Simulation summary

LiYbCu2P2 in P-3m1, neutral Yb vacancy, 24-atom cell, from the pure elements; HSE06 (remark: doubtful: it includes the strain energy of another functional's geometry); defect formation energy 4.64 eV
Sc2VIr5B2 in P4/mbm; r2SCAN; lattice constant a 9.362 Å; lattice constant c 3.070 Å [measured: a = 9.29, c = 3.116 Å (X-ray diffraction)]